1. Mg3Y3Pd2Au (P-62m): HSE06 hybrid DFT computed band gap 0.00 eV
2. GaSb (I-4m2, No. 119): SevenNet-l3i5 (machine-learned potential) energy of formation 0.04 eV/atom; vs experimental value: GaSb (F-43m): formation enthalpy = -41.9 kJ/mol
3. AlZn3Ca2 (P63/mmc, No. 194): r2SCAN meta-GGA lattice constant a 5.614 Å, lattice constant c 8.742 Å
4. MoW6Ta (Cmmm, No. 65): r2SCAN meta-GGA lattice constant a 6.360 Å, lattice constant b 8.999 Å, lattice constant c 4.496 Å
5. Bi2Ba5P (P-1, No. 2): MS-PBEl density of states within about 0.4 eV of the Fermi level 0.566 states/eV per atom
6. Rb2TeO4 (I4/mmm, No. 139), F_O defect (next to 2 Te), 1 of 20 replaced: r2SCAN+rVV10 substitution energy -0.77 eV
7. PbLi2GeSe4 (I-42m, No. 121): optPBE-vdW hole mass (harmonic mean over directions) 0.561 m_e
8. Ga2In2N3As (Cm, No. 8): r2SCAN meta-GGA volume 16.0 Å³/atom
9. Al3CuNi (R3m, No. 160), neutral V_Al defect (next to 6 Al, 3 Cu and 3 Ni), 35-atom supercell: HSE06 hybrid DFT density of states within about 0.4 eV of the Fermi level 0.285 states/eV per atom
10. V2Ta2CN3 (P3m1, No. 156), neutral C_N defect (site 1 of 3), 32-atom supercell: r2SCAN meta-GGA density of states within about 0.4 eV of the Fermi level 0.644 states/eV per atom
11. (110)-oriented In2AuPd surface (P4/mmm, No. 123), 9.4 Å thick: HSE06 hybrid DFT computed band gap 0.00 eV
12. La4N2O, (11-20) film, about 9 Å thick (on the ordered crystal's own axes), with Gd for the outermost La: HSEsol (remark: doubtful: this k-mesh is coarse for a metal) work function 2.60 eV
13. WMn2Pt9 (P4/mmm), neutral H interstitial, 24-atom cell, from the pure elements: rMS-RPBEl (remark: doubtful: it includes the strain energy of another functional's geometry) defect formation energy 0.63 eV
14. (010)-oriented SnAg2Se3 surface (Fdd2, No. 43), 12.8 Å thick: DFT (PBEsol) electron affinity 4.85 eV
15. Ni6FeGe (P4/mmm, No. 123): r2SCAN+rVV10 density of states within about 0.4 eV of the Fermi level 0.573 states/eV per atom, spin polarisation near the Fermi level -46.35 %, largest spin moment on one atom 3.265 μB
16. Nb2Cu (I4/mcm), (101) surface, 5.7 Å film: HSE06 hybrid DFT (remark: doubtful: it includes the strain energy of another functional's geometry) surface energy 2.32 J/m2
17. (10-10)-oriented Zn6Zr2Sc surface (P6/mmm, No. 191), 12.8 Å thick: vdW-DF2 (remark: doubtful: it includes the strain energy of another functional's geometry) surface energy 1.15 J/m2
18. La3FeAl3Si2 (P-62m), (10-10) surface, 6.1 Å film: r2SCAN meta-GGA net moment 0.26 μB/atom
19. (110)-oriented Rb4CsBr5 surface (I4/mmm, No. 139), 13.9 Å thick: PET-OMAD-S (machine-learned potential) surface energy 0.09 J/m2
20. GaS (Pnnm, No. 58): RS-DDH computed widest gap near the Fermi level 2.859 eV, computed gap between filled and empty levels 2.859 eV; vs experimental value: GaS (β): band gap = 2.5 eV (indirect)
21. cubic V2ZrO7 (Pa-3, No. 205), Pd_Zr defect, 1 of 4 replaced: optB88-vdW computed widest gap near the Fermi level 1.307 eV, computed gap between filled and empty levels 1.307 eV; vs experimental value: undoped V2ZrO7 (Pa-3): optical gap = 2.05 eV (ceramic, 298 K, UV-vis absorption)
22. Sc5Ir4Pd (P4/mmm): optB86b-vdW (remark: doubtful: it includes the strain energy of another functional's geometry) energy of formation -1.05 eV/atom
23. NbMo3S4Se4, sheet: DFT (PBEsol) density of states within about 0.4 eV of the Fermi level 0.353 states/eV per atom
24. Al2S2Te (C2/m, No. 12): rev-vdW-DF2 hole mass (harmonic mean over directions) 0.358 m_e, shear modulus (Hill average) 16.82 GPa, Young's modulus (Hill average) 42.49 GPa, highest zone-centre vibration of the computed cell 460.4 cm⁻¹, Poisson's ratio (Hill average) 0.263